Simulation summary

Experiment gives CaF2 (Fm-3m) a volume of 13.59 Å³/atom (298 K, diffraction). According to PET-MAD-S 1.6 (machine-learned potential), alpha-CaF2 has a volume per atom of 13.5 Å^3/atom.
As measured, unstrained RuP2 (Pnnm) has a volume of 14.42 Å³/atom (diffraction). According to DFT-LDA, marcasite-type RuP2 (Pnnm, #58) (+2% uniaxial strain along [100]) has a volume per atom of 14.3 Å^3/atom.
At the DFT (PBE) level, InGaAsBi (P3m1, #156) shows a volume per atom of 31.6 Å^3/atom.
According to PET-OMat-S (machine-learned potential), Cu2MnGaSe4 (I-4, #82) (-0.8% biaxial strain in the (001) plane) has a volume per atom of 22.3 Å^3/atom.
Experimentally, AlN (P63mc) has a volume of 10.43 Å³/atom (diffraction). At the r2SCAN meta-GGA level, AlN (P63/mmc) (started as NiAs type) shows a volume per atom of 8.5 Å^3/atom.
According to rev-vdW-DF2, ordered ZrS0.5Se1.5 (P3m1, #156) has a volume per atom of 24.6 Å^3/atom.
Measurements on Si (Fd-3m) find a volume of 20.02 Å³/atom (300 K, diffraction). At the DFT (PBE) level, 4H-Si (P63/mmc) shows a volume per atom of 20.4 Å^3/atom.
At the PBE+U level, K3MgCo2F9 (P4/mmm) shows a volume per atom of 13.7 Å^3/atom.